First-principles data

With SevenNet-0 (machine-learned potential), we obtain for Nb2O5 (Pmmn) a mean atomic volume of 14.7 Å^3/atom. Measurements on Nb2O5 (C2/c) find a volume of 11.91 Å³/atom (diffraction).

Calculations on PbGe (P63mc) (+1.5% biaxial strain parallel to (11-20)) with GGA-PBEsol yield a mean atomic volume of 32.1 Å^3/atom.